[r²SCAN] SrZrSi2O7 in C2: V/N = 13 Å^3/atom; vs measured: SrZrSi2O7 (P21/c): volume = 13.28 Å³/atom (295 K, diffraction)
[HSE06] MgPbSn2Te4 in P2/m, +3% biaxial strain in the (001) plane: V/N = 32 Å^3/atom
[r²SCAN] W3Rh in Immm: V/N = 15 Å^3/atom
[r²SCAN] PtAu5 in C2/m, pressurized to 12 GPa: V/N = 16 Å^3/atom
[r²SCAN] ordered Rb0.8K0.2H in R-3m, -2% (0001) biaxial strain: V/N = 25 Å^3/atom
[AM05] Zn3STe2 in Imm2: V/N = 25 Å^3/atom
[r²SCAN] Al2BP3 in P3m1, -0.5% biaxial strain in the (0001) plane: V/N = 17 Å^3/atom
[LDA] TiSnTaS6 in P3m1: V/N = 19 Å^3/atom
[r²SCAN+D3(BJ)] In2OTe2 in I41md: V/N = 39 Å^3/atom
[r²SCAN] Ge3Si2 in I41/amd: V/N = 22 Å^3/atom
[revTPSS] Ir2CuAl in Fm-3m: V/N = 13 Å^3/atom
[rMS-RPBEl] CsZnTlCl4 in I4mm: V/N = 35 Å^3/atom
[PET-MAD-S 1.6 (machine-learned potential)] BaPd2Au4 in I4/mmm: V/N = 20 Å^3/atom
[PET-OMat-S (machine-learned potential)] CrTaF6 in Fm-3m: V/N = 17 Å^3/atom
[rev-vdW-DF2] clausthalite (PbSe): V/N = 29 Å^3/atom; vs measured: volume = 28.71 Å³/atom (diffraction)
[HSE06] Sb2Te2O7 in C2/m: V/N = 18 Å^3/atom
[MACE-MPA-0 (machine-learned potential)] MgLaAl2 in P4/mmm: V/N = 24 Å^3/atom
[r²SCAN] Y4FeRuNi2 in I4/mmm, -0.75% (110) biaxial strain: V/N = 19 Å^3/atom
[PET-OMat-S (machine-learned potential)] PtCu in Pm-3m: V/N = 14 Å^3/atom
[r²SCAN] Zr2Ru3PdSi3 in Amm2: V/N = 15 Å^3/atom
[r²SCAN+rVV10] MoW3Se8 in P-6m2: V/N = 23 Å^3/atom
[MACE-MPA-0 (machine-learned potential)] CsAlSeS in Ama2, uniaxial strain ε = +0.5% along [001]: V/N = 37 Å^3/atom
[N12] Zn4SeTe3 in Pmm2: V/N = 27 Å^3/atom
[r²SCAN] HgCdC4N4S4 in I-4, +1.5% uniaxial strain along [100]: V/N = 21 Å^3/atom